{"formula": "TaVGe2", "sg": "Cmmm", "xc": "DFT-r2SCAN", "volumetric mass density [g/cc]": 10.25, "decomposition energy (negative if stable) [meV/atom]": 91, "cohesion energy [eV atom⁻¹]": 5.36, "N(EF) [per eV per atom]": 0.44}
{"formula": "Mg4VO5", "sg": "I4/m", "xc": "DFT-HSE06", "calculated band gap [eV]": 3.25}
{"formula": "SrLa5Ni2N6", "sg": "P4/nmm", "xc": "DFT-r2SCAN", "calculated band gap [eV]": 0.00}
{"formula": "Mg4NiO5", "sg": "I4/m", "xc": "DFT-HSE06", "HSE06 bulk modulus [GPa]": 175, "shear modulus calculated with the HSE06 hybrid functional [GPa]": 128, "elastic modulus E at the HSE06 level [GPa]": 309}
{"formula": "KCo2S2", "sg": "I4/mmm", "case": "(001) face", "xc": "DFT-r2SCAN", "E_vac − EF [eV]": 1.14}
{"formula": "Mn2Sc2S5", "sg": "P2/c", "xc": "r²SCAN+rVV10", "calculated lowest direct bandgap [eV]": 1.23}
{"formula": "Th3IrH4O4", "sg": "Amm2", "case": "(100) surface", "xc": "DFT-r2SCAN", "E_vac − EF [eV]": 4.06}
{"formula": "BiNbO4", "sg": "P21", "xc": "DFT-r2SCAN", "cell volume per atom [Å3/atom]": 17.5, "experimental value": "BiNbO4 (P-1): volume 13.55 Å³/atom (diffraction)"}
{"formula": "NiTh4N4", "sg": "P4/nmm", "case": "(112) face, no spin", "xc": "DFT-r2SCAN", "E_vac − EF [eV]": 2.28}
{"formula": "Ca2NF", "sg": "R-3m", "case": "(0001) face", "xc": "DFT-r2SCAN", "IP [eV]": 3.55}
{"formula": "Be4NiO5", "sg": "Pmn21", "xc": "DFT-r2SCAN", "cell volume per atom [Å3/atom]": 7.4}
{"formula": "Y2Rh2IrAuHg2", "sg": "Pmmm", "xc": "r²SCAN+rVV10", "cell volume per atom [Å3/atom]": 18.1}